DFT results

| Crystal | Symmetry | Case | Method | Remark | Result | observed |
|---|---|---|---|---|---|---|
| NbVO4 | Cmmm | +2% equibiaxial strain in (100) | AM05 | - | density of states N(E) averaged over approximately EF ± 0.2 eV 0.661 states/eV per atom; spin polarization ratio near the Fermi energy 89.80 %; maximum atom-resolved spin moment 1.681 μB | - |
| NbTaO5 | I4mm | - | PBEsol | doubtful | harmonic average of the effective mass of holes over crystal directions 1.458 m_0 | - |
| LiGa3 | Pm-3m | - | PBE | - | lattice parameter along the a axis 4.082 Å; density ρ 5.275 g/cm^3; average nearest-neighbor distance 2.887 Å; shortest Li–X distance (X in the first shell) 2.887 Å; maximum distance from Li to its first-shell neighbors 2.887 Å | - |
| Zr3Si3N8 | P-6 | with the lattice vectors of Ge3Si3N8 | r²SCAN | - | average nearest-neighbor distance 1.773 Å; average of the 4 shortest interatomic distances from the Zr site 2.026 Å | - |
| NbTaP2 | P-6m2 | +2.25% equibiaxial strain in (0001) | PBEsol | - | average volume per atom 16.0 A^3/atom | - |
| Ti2PbSrO6 | P4/mmm | +1.2% equibiaxial strain in (001) | RPBE | - | electron effective mass m* 0.67 m_0 | - |
| La2YAl3O9 | P-3m1 | - | SevenNet-l3i5 (machine-learned potential) | - | lowest q = 0 optical phonon frequency ν_opt (minus sign if imaginary) -162.1 cm⁻¹ | - |
| ScTe | P63/mmc | +3% uniaxial strain along [0001] | LDA | - | average volume per atom 23.6 A^3/atom | unstrained ScTe (P63/mmc): volume = 24.71 Å³/atom (293 K, diffraction) |
| ZnPtSeTe | P4/mmm | +1.2% uniaxial deformation along [110] | PET-MAD-S 1.6 (machine-learned potential) | - | average volume per atom 20.6 A^3/atom | - |
| KLaSn2O6 | Fm-3m | - | PBE | - | Debye temperature (elastic) 513.6 K | - |
| Al2GaB3N6 | Cm | +1.5% uniaxial deformation along [100] | PBEsol | - | average volume per atom 8.3 A^3/atom | - |
| Bi2V3Sc3 | Amm2 | at 1 GPa | PBE | doubtful | lattice parameter along the a axis 4.868 Å; lattice constant b 6.183 Å; lattice constant c 10.50 Å; density ρ 7.417 g/cm^3; average nearest-neighbor distance 2.759 Å; shortest Sc–X distance (X in the first shell) 2.921 Å | - |